First-principles data

Compound; Space group; System; experiment; Method; Remark; Result
AlGa3N4; C2/m; on the lattice of Sc3AlN4; -; DFT (LDA); doubtful: the gap is so narrow that the bands may be inverted; hole mass (harmonic mean over directions) 0.799 m_e
L10 NiZn; P4/mmm; -1% uniaxial strain along [110]; -; DFT-PBE; -; "density of states within about 0.2 eV of the Fermi level 0.319 states/eV per atom; energy relative to the unstrained cell 0.414 meV/atom; uniaxial stress, positive in tension -0.992 GPa"
2H-CuGaO2; P63/mmc; -; -; DFT-PBE; -; lowest optical phonon at the zone centre (negative if imaginary) 50.78 cm⁻¹
Nb3TiC3Si; P3m1; -; -; MACE-MPA-0 (machine-learned potential); -; "elastic constant C44 144.9 GPa; Poisson's ratio (Hill average) 0.273; longitudinal speed of sound in a polycrystal 7.660 km/s; transverse speed of sound in a polycrystal 4.280 km/s; elastic Debye temperature 612.8 K"
Hg3Se2Te; P3m1; -; -; DFT-PBE; doubtful: it includes the strain energy of another functional's geometry; formation energy -0.20 eV/atom
SnAuDy; P6_3mc; -; -; DFT-PBEsol; -; "density of states at the Fermi level 2.697 states/eV per atom; spin polarisation near the Fermi level -91.49 %; largest spin moment on one atom 4.620 μB"
MoSSe; P-3m1; -; -; HSE06@PBE; -; theoretical smallest direct gap 2.200 eV
Ti3GeO8; Pm; +2% uniaxial strain along [010]; -; DFT-PBEsol; doubtful; mean electron effective mass 1.35 m_e
PbPd2Y2; P4/mbm; -; volume = 21.95 Å³/atom (diffraction); DFT-PBEsol; -; volume 21.8 Å³/atom
YbNaS2; R-3m; +2% uniaxial strain along [0001]; -; LAK; 4f levels left out; "energy relative to the unstrained cell 2.828 meV/atom; uniaxial stress, positive in tension 1.569 GPa"
PTeSbSe2; -; sheet; -; DFT-r2SCAN; doubtful; electron affinity 4.67 eV
In2AgAu2; P3m1; -; -; PBE+D3(BJ); -; "lattice constant a 3.046 Å; lattice constant c 25.19 Å; density 12.00 g/cm³; mean distance to the nearest neighbour 2.948 Å; shortest distance from Au to its first shell of neighbours 2.848 Å; longest distance from Au to its first shell of neighbours 3.067 Å"
Sn3Si4Ge7; R3m; +1% biaxial strain in the (0001) plane; -; DFT-PBE; -; volume 25.6 Å³/atom
NaAgLi2H8N4; C2; -; -; vdW-DF2; -; mean electron effective mass 0.56 m_e
CoPtNi2Al4; I4/mmm; -1.5% biaxial strain in the (001) plane, other dimensions held; -; DFT-PBEsol; -; net magnetic moment 0.10 μB/atom
WCdCu2O4; I4mm; at 16 GPa; -; DFT-PBEsol; -; volume 11.3 Å³/atom
Y4Se3; R-3m; -; -; HSEsol; -; theoretical band gap 0.00 eV
CuO; P42/mmc; +4.5% shear strain between [110] and [001]; unstrained CuO (monoclinic tenorite, C2/c): highest zone-centre phonon = 633.5 cm⁻¹ (powder, in situ Raman); DFT-PBEsol; without LO-TO splitting; highest zone-center phonon frequency 552 cm-1
half-Heusler NiTiSi; -; -; -; SevenNet-0+D3(BJ) (machine-learned potential); -; "longitudinal speed of sound in a polycrystal 6.414 km/s; transverse speed of sound in a polycrystal 2.839 km/s; elastic Debye temperature 396.1 K"
SnTiSr2O6; P4/mmm; on the lattice of Ba2TiSnO6; -; PBEsol+U; doubtful; hole mass (harmonic mean over directions) 1.103 m_e
TiTaSiGe; Pmm2; -1% uniaxial strain along [010]; -; r2SCAN+rVV10; -; density of states within about 0.2 eV of the Fermi level 0.460 states/eV per atom
V2InTlO6; R-3; R-3 order with 0% unlike pairs; -; PBE0; -; theoretical band gap 3.55 eV
wurtzite SiGe; P6_3mc; -1.2% uniaxial strain along [0001]; -; DFT-PBE; -; "energy relative to the unstrained cell 1.732 meV/atom; uniaxial stress, positive in tension -2.118 GPa"
Zn5Mg3SSe7; Pm; +1.5% biaxial strain in the (010) plane; -; DFT-PBE; -; "longest distance from Se to its first shell of neighbours 2.639 Å; strain normal to the (010) plane -1.080 %"
Sc5InN5Sb; P3m1; -; -; rVV10; -; theoretical band gap 0.00 eV
Ni4Pd3Ge4Si; I4mm; +2% biaxial strain in the (001) plane; -; AM05; -; theoretical band gap 0.00 eV
Zn2SeTe; R3m; -2.4% biaxial strain in the (0001) plane; -; DFT-PBEsol; doubtful; strain normal to the (0001) plane 1.645 %
Hf2S3Se; P3m1; -; -; DFT-HSE06; -; theoretical smallest direct gap 2.215 eV
K2TaBiO6; Fm-3m; -; -; DFT-r2SCAN; doubtful; static dielectric constant 26.2
TaSi4C3Ge2; P3m1; -; -; rev-vdW-DF2; -; formation energy 0.10 eV/atom
LaSb3O8; Cm; on the lattice of LaBi3O8; -; DFT (LDA); -; mean electron effective mass 1.51 m_e
SnGa; P6_3/mmc; -; -; DFT-PBE; -; formation energy 0.07 eV/atom